VCu$_{2}$KSe$_{4}$ in Ama2, no. 40 by r2SCAN => V/N 24.8 Å³/atom [experiment: volume 24.37 Å³/atom (293 K, diffraction)]
Ba2CaC6O6N6 in R-3 by r2SCAN => V/N 12.4 Å³/atom [experiment: volume 12.32 Å³/atom (153 K, diffraction)]
Zr3BeP2 in Pnma by r²SCAN+rVV10 => V/N 16.0 Å³/atom
UDyN$_{2}$ in R$\bar{3}$m, no. 166 by r2SCAN => V/N 14.7 Å³/atom
K$_{3}$AgCl$_{4}$O$_{16}$ in Pm, no. 6, spin-paired calculation by HSE06 => V/N 15.4 Å³/atom
ZnSrOSe in P6$_{3}$mc, no. 186 by r2SCAN => V/N 20.7 Å³/atom
FeMo$_{7}$P$_{16}$O$_{56}$ in P$\bar{1}$, no. 2 by r²SCAN+U => V/N 13.0 Å³/atom
chalcopyrite InAgSe$_{2}$ by r²SCAN+rVV10 => V/N 27.6 Å³/atom [experiment: volume 27.00 Å³/atom (diffraction)]